First-principles data

We ran GGA-PBE on Sn8S3Se5 (C2/m) and found that its mean atomic volume is 26.6 Å^3/atom.
We ran MACE-MPA-0+D3(BJ) (machine-learned potential) on RbAgO (I4/mmm) (biaxially strained by -1% in the (001) plane) and found that its mean atomic volume is 24.2 Å^3/atom. When unstrained RbAgO (I4/mmm) is measured, the volume is 23.74 Å³/atom (diffraction).